{"formula": "Fe2BiSbO8", "sg": "Immm", "xc": "r²SCAN+rVV10", "remark": "not the ground state", "cell volume per atom [Å^3/atom]": 11.5}
{"formula": "hexagonal AuGa3Ge2Mg3", "sg": "P-62m, no. 189", "xc": "DFT-LDA", "cell volume per atom [Å^3/atom]": 17.8}
{"formula": "rhombohedral MgPb4S5", "sg": "R-3m, no. 166", "xc": "PET-MAD-S 1.6 (machine-learned potential)", "cell volume per atom [Å^3/atom]": 24.9}
{"formula": "Ga7AlN5As3", "sg": "P3m1", "case": "-4.5% biaxial strain in the (0001) plane", "xc": "r²SCAN", "cell volume per atom [Å^3/atom]": 14.0}
{"formula": "trigonal Br6KNaTe", "sg": "P312, no. 149", "xc": "PET-OMat-S (machine-learned potential)", "cell volume per atom [Å^3/atom]": 39.0}
{"formula": "orthorhombic ordered Ca4NSbTe0.5Se0.5", "sg": "Amm2, no. 38", "xc": "r²SCAN", "cell volume per atom [Å^3/atom]": 25.4}
{"formula": "tetragonal CdLi2S4Sn", "sg": "I-42m, no. 121", "xc": "r²SCAN", "cell volume per atom [Å^3/atom]": 22.7, "lab value": "CdLi2S4Sn (Pmn21): volume = 22.48 Å³/atom (296 K, diffraction)"}
{"formula": "orthorhombic Cs2FH2I3", "sg": "Fmm2, no. 42", "xc": "r²SCAN", "cell volume per atom [Å^3/atom]": 40.0}
{"formula": "monoclinic Al2BNP2", "sg": "Cm, no. 8", "xc": "r²SCAN", "cell volume per atom [Å^3/atom]": 13.9}
{"formula": "Ti5MoAl2C4", "sg": "P-3m1", "xc": "MACE-MPA-0 (machine-learned potential)", "cell volume per atom [Å^3/atom]": 12.7}
{"formula": "tetragonal HfSiO4 (hafnium(IV) silicate)", "sg": "I41/amd, no. 141", "xc": "PET-OMAD-S (machine-learned potential)", "cell volume per atom [Å^3/atom]": 10.7, "lab value": "volume = 10.73 Å³/atom (diffraction)"}
{"formula": "Bi2Se2IBr", "sg": "Pm", "xc": "SevenNet-l3i5+D3(BJ) (machine-learned potential)", "cell volume per atom [Å^3/atom]": 32.8}
{"formula": "monoclinic GePdTe4", "sg": "P2/m, no. 10", "xc": "r²SCAN+rVV10", "cell volume per atom [Å^3/atom]": 26.6}
{"formula": "orthorhombic At2Cs2KNaO", "sg": "Immm, no. 71", "xc": "r²SCAN", "cell volume per atom [Å^3/atom]": 40.0}
{"formula": "cubic diamond (carbon)", "case": "-2.4% uniaxial strain along [111]", "xc": "rev-vdW-DF2", "cell volume per atom [Å^3/atom]": 5.6, "lab value": "unstrained C (Fd-3m): volume = 5.67 Å³/atom (323 K, diffraction)"}
{"formula": "trigonal N4Nb2TaTi", "sg": "P3m1, no. 156", "xc": "GGA-PBEsol", "cell volume per atom [Å^3/atom]": 10.4}
{"formula": "Ta2CN", "sg": "P3m1", "case": "-3% biaxial strain in the (0001) plane", "xc": "r²SCAN", "cell volume per atom [Å^3/atom]": 13.0}
{"formula": "rock-salt tantalum(IV) carbide", "case": "+1.5% uniaxial strain along [111]", "xc": "GGA-PBEsol", "cell volume per atom [Å^3/atom]": 11.0, "lab value": "unstrained TaC (Fm-3m): volume = 11.04 Å³/atom (diffraction)"}
{"formula": "hexagonal BaCdSn", "sg": "P63/mmc, no. 194", "xc": "HSE", "cell volume per atom [Å^3/atom]": 34.5}
{"formula": "Na2HfF6", "sg": "P-62m", "xc": "BLYP", "cell volume per atom [Å^3/atom]": 11.9}
{"formula": "BaLaPd2", "sg": "P4/mmm", "xc": "WC", "cell volume per atom [Å^3/atom]": 25.7}
{"formula": "hexagonal InScSe2", "sg": "P63/mmc, no. 194", "case": "+1% biaxial strain in the (0001) plane", "xc": "PET-OMat-S (machine-learned potential)", "cell volume per atom [Å^3/atom]": 26.1}
{"formula": "SrSc2O4", "sg": "Fd-3m", "xc": "GGA-PBEsol", "cell volume per atom [Å^3/atom]": 13.9}
{"formula": "trigonal Hf2PbSe8Zr", "sg": "P3m1, no. 156", "xc": "r²SCAN+D3(BJ)", "cell volume per atom [Å^3/atom]": 26.0}